Calculated properties

We ran PET-OMat-S (machine-learned potential) on RuGe [P63/mmc] and found that its cell volume per atom is 18.9 A^3/atom. When trigonal S3 Se1 Sn1 Ti1 [P3m1] (at 6 gigapascals) is calculated with PBE+D3(BJ), the cell volume per atom is 18.6 A^3/atom. We ran PBE+D3(BJ) on tetragonal Bi1 F5 [I4/m] (remark: doubtful) and found that its cell volume per atom is 15.6 A^3/atom. Measurements on it find a volume of 15.26 Å³/atom (diffraction). We ran WC on rock-salt FeO and found that its cell volume per atom is 9.6 A^3/atom. Experiment gives FeO (Fm-3m) a volume of 10.12 Å³/atom (298 K, diffraction). When MgGePAs [R3m] is calculated with DFT-PBEsol, the cell volume per atom is 23.6 A^3/atom. We ran DFT (LDA) on rhombohedral As1 Bi1 Hg1 Si1 [R3m] and found that its cell volume per atom is 28.0 A^3/atom. When cubic Bi1 K2 O6 Ta1 [Fm-3m] is calculated with DFT-r2SCAN, the cell volume per atom is 13.5 A^3/atom. When LaAgSeTe [R3m] is calculated with PET-OMat-S+D3(BJ) (machine-learned potential), the cell volume per atom is 27.5 A^3/atom. We ran PET-OMat-S (machine-learned potential) on orthorhombic Al4 As1 P2 Sb1 [Pmm2] (-3% (010) biaxial strain) and found that its cell volume per atom is 22.7 A^3/atom. When monoclinic S1 Se3 Sn6 Te2 [C2/m] (-1.2% (001) biaxial strain) is calculated with PET-OMat-S (machine-learned potential), the cell volume per atom is 28.6 A^3/atom. When monoclinic Hf1 Sb6 Sr1 [Cm] is calculated with DFT-PBE, the cell volume per atom is 29.1 A^3/atom. When hexagonal C1 Li6 Se1 [P-6m2] is calculated with SevenNet-l3i5 (machine-learned potential), the cell volume per atom is 14.0 A^3/atom. When tetragonal Ag1 Ni1 Zr2 [P4/mmm] is calculated with WC, the cell volume per atom is 17.5 A^3/atom. When rhombohedral B1 In1 P2 [R3m] is calculated with DFT-PBE, the cell volume per atom is 18.5 A^3/atom. When trigonal Nb1 S2 Se2 V1 [P3m1] is calculated with rev-vdW-DF2, the cell volume per atom is 19.4 A^3/atom. When tetragonal Lu1 O4 Ta1 [P-4m2] is calculated with DFT-PBE, the cell volume per atom is 11.4 A^3/atom. Experiment gives Lu1 O4 Ta1 (P2/c) a volume of 11.92 Å³/atom (diffraction). When tetragonal Ba1 O1 Sr1 Te1 [P4/mmm] is calculated with DFT-PBE, the cell volume per atom is 32.0 A^3/atom. We ran DFT-PBEsol on SrAl2ZrO6 [R32] and found that its cell volume per atom is 10.2 A^3/atom. We ran DFT-PBEsol on cubic Al1 Ba2 O6 Ta1 [Fm-3m] (Fm-3m starting geometry) and found that its cell volume per atom is 12.5 A^3/atom. When triclinic K4 O4 Pb1 [P-1] is calculated with DFT-r2SCAN, the cell volume per atom is 20.9 A^3/atom. When it is measured, the volume is 20.79 Å³/atom (diffraction). We ran DFT-r2SCAN on SnSiO3 [Pm-3m] and found that its cell volume per atom is 9.9 A^3/atom. When rhombohedral Ga1 O3 Ti1 [R3c] is calculated with SevenNet-l3i5 (machine-learned potential), the cell volume per atom is 10.6 A^3/atom. We ran DFT-PBEsol on monoclinic Co1 Ge4 Ni2 Ru1 [Pm] and found that its cell volume per atom is 13.4 A^3/atom. When orthorhombic O3 Sr2 Te3 Zr2 [Pmmm] is calculated with SevenNet-0 (machine-learned potential), the cell volume per atom is 25.2 A^3/atom.